{"compound": "BiTe2Tl", "space_group": "R-3m", "system": "Ca_{Tl}, 1 out of 7", "method": "PBE", "cell length a [Å]": 4.610, "unit-cell parameter c [Å]": 23.66, "mean dopant-site bond length (CN = 6) [Å]": 3.304, "per-atom volume change ΔV/V0 [%]": -0.977}
{"compound": "ordered Hf0.5Zr0.5Se2", "space_group": "C2/m", "method": "PBE+D3(BJ)", "remark": "doubtful: the gap is so narrow that the bands may be crossed or inverted", "calculated minimum vertical band gap [eV]": 0.264}
{"compound": "BiSSbTe2", "space_group": "Pm", "system": "(010) slab, 14.7 Å thick film", "method": "PBE0@PBE", "calculated minimum vertical band gap [eV]": 1.584}
{"compound": "C2TaTi", "space_group": "R-3m", "system": "(10-10) slab, 3.6 Å thick film", "method": "PBEsol", "WF [eV]": 3.73}
{"compound": "ordered In0.5Ga0.5Se", "space_group": "R3m", "system": "freestanding sheet, 1L", "method": "PBE+D3(BJ)", "calculated energy band gap [eV]": 1.57}
{"compound": "MnNNb", "space_group": "I41md", "system": "(110) slab, 7.4 Å thick film", "method": "PBE", "remark": "doubtful", "highest spin magnetic moment among all atomic sites [Bohr magnetons]": 2.121}
{"compound": "TiW", "space_group": "Cmmm", "system": "Sc_{Ti}, 1 out of 16", "method": "PBEsol", "cell length a [Å]": 3.145, "b-axis lattice constant [Å]": 4.512, "unit-cell parameter c [Å]": 4.441, "mean dopant-site bond length (CN = 8) [Å]": 2.778, "per-atom volume change ΔV/V0 [%]": 0.757}
{"compound": "N5Nb2Ta2Ti", "space_group": "C2/m", "system": "(100) slab, 13.9 Å thick film", "method": "PBEsol", "mean nearest-neighbour (NN) spacing [Å]": 2.092, "geometric slab thickness excluding atomic radii [Å]": 13.11, "minimum distance between any two atoms [Å]": 1.990}
{"compound": "half-Heusler AsLiZn", "space_group": "F-43m", "method": "PBEsol", "maximum phonon frequency at Γ (simulation cell) [1/cm]": 372.8}
{"compound": "Cd6S5Se", "space_group": "Cm", "method": "r2SCAN", "calculated widest gap in the density of states around EF [eV]": 1.450, "calculated occupied-unoccupied gap [eV]": 1.450}
{"compound": "MoTa", "space_group": "Cmmm", "system": "(100) slab, 6.5 Å thick film", "method": "PBE", "WF [eV]": 3.90}
{"compound": "2H-Ag", "system": "(11-20) slab, 5.7 Å thick film", "method": "SCC-DFTB (tight binding)", "electronic density of states near the Fermi level (within about 0.2 eV) [states/eV per atom]": 0.296}
{"compound": "AuGa", "space_group": "Pnma", "method": "PET-OMat-S (machine-learned potential)", "remark": "doubtful: it relaxed to a cell whose proportions differ from the given one's by over 8%", "mean atomic volume [Å³/atom]": 18.4, "measured": "volume 17.14 Å³/atom (diffraction)"}
{"compound": "CdGePAs", "space_group": "R3m", "method": "MACE-MPA-0 (machine-learned potential)", "Hill-averaged shear modulus GH [GPa]": 6.68, "aggregate Young's modulus Y (VRH) [GPa]": 19.16, "elastic modulus C11 [GPa]": 58.81, "elastic modulus C12 [GPa]": 50.59, "elastic modulus C13 [GPa]": 33.70, "elastic modulus C33 [GPa]": 79.44}
{"compound": "BrOV", "space_group": "Pmmn", "system": "freestanding sheet, 1L", "method": "PBE+D3(BJ)", "mean nearest-neighbour (NN) spacing [Å]": 2.137, "z_max − z_min of the atomic positions [Å]": 5.464, "cell length a [Å]": 3.413, "b-axis lattice constant [Å]": 3.752}
{"compound": "S2Se4Sn2Ti", "space_group": "P3m1", "method": "PET-OMat-S+D3(BJ) (machine-learned potential)", "B0 [GPa]": 37}
{"compound": "F6LiNb", "space_group": "R-3", "system": "V_{Li}[0], 32-atom cell, chemical potentials of the pure elements", "method": "PBEsol", "ΔEf [eV]": 7.98}
{"compound": "ordered NiS0.5Se0.5", "space_group": "P4mm", "system": "freestanding sheet, 5-layer stack", "method": "rev-vdW-DF2", "mean nearest-neighbour (NN) spacing [Å]": 2.239, "z_max − z_min of the atomic positions [Å]": 22.00, "mean interlayer distance [Å]": 4.864}
{"compound": "InTe", "space_group": "Fm-3m", "system": "(001) surface, 18.9 Å film", "method": "SevenNet-0 (machine-learned potential)", "E_surf [J/m²]": 0.09}
{"compound": "ordered Sc0.5In0.5N", "space_group": "P3m1", "system": "O_{i}[0], 36-atom cell, chemical potentials of the pure elements", "method": "LDA", "remark": "doubtful: it includes the strain energy of another functional's geometry", "ΔEf [eV]": -0.51}
{"compound": "SnGe2S3Se3", "space_group": "P31m", "system": "sheet, 1 layer", "method": "r2SCAN+rVV10", "remark": "doubtful", "ionization potential [eV]": 6.10}
{"compound": "Mg3MnO4", "space_group": "Pm-3m", "system": "Cu_{Mn}, 1 out of 4", "method": "PBEsol", "cell length a [Å]": 4.243, "mean dopant-site bond length (CN = 6) [Å]": 2.188, "per-atom volume change ΔV/V0 [%]": -1.378}
{"compound": "CuLiO", "space_group": "Cmme", "method": "B3LYP", "calculated widest gap in the density of states around EF [eV]": 2.893, "calculated occupied-unoccupied gap [eV]": 2.893}
{"compound": "RbTl3Ga4Se4Te4", "space_group": "C222", "method": "MACE-MPA-0 (machine-learned potential)", "enthalpy of formation [eV per atom]": -0.56}
{"compound": "InGaSSe", "space_group": "R3m", "system": "sheet, 2 layers", "method": "PBE+D3(BJ)", "remark": "doubtful", "conduction band minimum below the vacuum level [eV]": 4.63}
{"compound": "CsO2", "space_group": "I4/mmm", "system": "neutral C interstitial, under -2% of biaxial strain in the (001) plane, 24-atom cell", "method": "r2SCAN", "electronic density of states near the Fermi level (within about 0.4 eV) [states/eV per atom]": 0.815}
{"compound": "WMoS2Se2", "space_group": "P3m1", "system": "Re substituting for Mo, 1 in 4", "method": "PBE+D3(BJ)", "cell length a [Å]": 3.199, "unit-cell parameter c [Å]": 12.43, "mean dopant-site bond length (CN = 6) [Å]": 2.462, "per-atom volume change ΔV/V0 [%]": -1.004}
{"compound": "cubic AlSb", "system": "(110) slab, 17.4 Å thick film", "method": "r2SCAN+rVV10", "conduction band minimum below the vacuum level [eV]": 4.24, "measured": "electron affinity 3.65 eV (single crystal, (110) face, photoelectric threshold minus gap)"}
{"compound": "AlZr", "space_group": "P-6m2", "system": "(11-20) surface, 9.2 Å film", "method": "EAM (force field)", "E_surf [J/m²]": 1.31}
{"compound": "As2BaNi2", "space_group": "C2/m", "system": "(001) slab, 11.7 Å thick film", "method": "PBEsol", "WF [eV]": 4.21}
{"compound": "PdPtZn2", "space_group": "Cmcm", "method": "PET-OMAD-S (machine-learned potential)", "enthalpy of formation [eV per atom]": -0.59}
{"compound": "CrN2Ti", "space_group": "P4/mmm", "system": "(110) slab, 8.3 Å thick film", "method": "PBE", "WF [eV]": 3.21}